Computed values

When LaVO4 (space group P21/c) (on the r2SCAN structure) is calculated with HISS, the calculated minimum direct energy gap is 5.98 eV.
When TlHgCl3 (space group #62) is calculated with revTPSS, the formation enthalpy is -0.78 eV/atom.
We ran PBE0 on zincospiroffite (Zn2Te3O8) and found that its calculated band gap is 5.57 eV. Measurements on it find a band gap of 3.75 eV (single crystal, optical absorption).
When PbTaSe2 (space group #187) is calculated with HSE06+D3, the a-axis lattice constant is 3.383 Å and the length of lattice vector c is 9.256 Å. When it is measured, a = 3.44, c = 9.35 Å (diffraction).